First-principles data

| Formula | Space group | Case | Method | Volume [Å³ per atom] | experiment |
|---|---|---|---|---|---|
| GeZnSSe | #187 | - | rev-vdW-DF2 | 26.7 | - |
| Hf2ZrSiO8 | #119 | -1.5% equibiaxial strain in (001) | r2SCAN | 11.7 | - |
| rock-salt TiN | Fm-3m | - | r2SCAN+rVV10 | 9.5 | volume 9.51 Å³/atom (diffraction) |
| VPtSe4 | P2/m | at 1 GPa | optB88-vdW | 21.5 | - |
| ordered Hf0.75Ti0.25O2 | #123 | - | PBE | 10.5 | - |
| RuCoSi2 | #123 | 3 GPa | PW91 | 11.7 | - |
| ordered Ge0.25Si0.75 | #160 | -1% equibiaxial strain in (0001) | PET-OMat-S (machine-learned potential) | 20.8 | - |
| PtTl4 | Im-3m | at 3 GPa | r2SCAN | 27.4 | - |
| ordered Mg0.75Zn0.25Se | #156 | - | PBEsol | 25.2 | - |
| ordered W0.25Mo0.75Se2 | #25 | - | r2SCAN+rVV10 | 20.7 | - |
| GaAlO3 | #161 | uniaxial strain ε = +1% along [1-100] | PBEsol | 9.1 | - |
| Cs2RbTaO8 | I-42m | - | MACE-MPA-0 (machine-learned potential) | 19.5 | - |